## Ni2SnCuIn2 (P-6m2)
r²SCAN results
theoretical energy gap: 0.00 eV

## KSrAs (P4/nmm), in the KSrSb lattice
GGA-PBEsol results
theoretical energy gap: 0.55 eV

## Y4SiO8 (C2/m)
r²SCAN results
theoretical energy gap: 4.05 eV

## thortveitite-type In2Ge2O7, (100) plane strained biaxially by -1.2%
vdW-DF-cx results
theoretical energy gap: 1.74 eV
measured: unstrained In2Ge2O7 (C2/m): band gap = 4.43 eV

## Ga2SiO5 (Pnma), at 3 GPa
HSE results
theoretical energy gap: 5.55 eV

## La2Pd4Al3Si (P-4m2)
MS-PBEl results
theoretical energy gap: 0.00 eV

## ordered CsRbTe0.5Se0.5 (Imma)
HSE results
theoretical energy gap: 2.71 eV

## LuRu2BP (Cmcm)
GGA-PBEsol results
theoretical energy gap: 0.00 eV

## CoPtIr2Ge2Si6 (Pm), (001) plane strained biaxially by -3%
HISS+SOC results
theoretical energy gap: 0.00 eV

## SrSn2Se3 (Immm), +1.2% uniaxial strain along [010]
r²SCAN results
theoretical energy gap: 0.78 eV

## enargite-type Cu3PSe4, uniaxial strain ε = +1% along [100]
HSE results
remark: doubtful: the result may owe much to the strain of another method's geometry
theoretical energy gap: 1.12 eV
measured: unstrained Cu3PSe4 (Pmn21): band gap = 1.35 eV (optical band gap)

## Cd3PtGa3Ge2 (P-62m)
LAK results
theoretical energy gap: 0.00 eV

## ordered In0.6Ga0.4P0.4As0.6 (Imm2), ε_biax = -3.6% in the (010) plane, all other strains zero
HSE results
theoretical energy gap: 1.33 eV

## Ti2Mo3 (R-3m)
HSE results
theoretical energy gap: 0.00 eV

## SnSi4O9 (C2), at 3 GPa
GW (G₀W₀@r2SCAN) results
theoretical energy gap: 5.39 eV

## cubic PbZrO3 (Pm-3m)
RS-DDH results
theoretical energy gap: 3.52 eV

## LiNCO (R3m)
evGW@r2SCAN results
theoretical energy gap: 8.89 eV

## Sc5Hf3C8 (R-3m), on the lattice of Sc5Hf3N8
HSE results
theoretical energy gap: 0.00 eV

## PbMn2Cl6 (P-31m), uniaxial strain ε = +1% along [0001]
HSE results
theoretical energy gap: 4.12 eV

## Re3Si (Pm-3n)
r2SCAN+SOC results
theoretical energy gap: 0.00 eV

## C4H6N4O4 (R-3), at 2 GPa
SCAN+rVV10 results
theoretical energy gap: 2.93 eV

## Gd2CN2O2 (P-3m1)
r²SCAN results
theoretical energy gap: 3.97 eV

## Pu2Pd2In (P4/mbm)
r2SCAN-L results
remark: not the ground state
theoretical energy gap: 0.00 eV

## TiCuFeAl (F-43m)
r²SCAN results
theoretical energy gap: 0.00 eV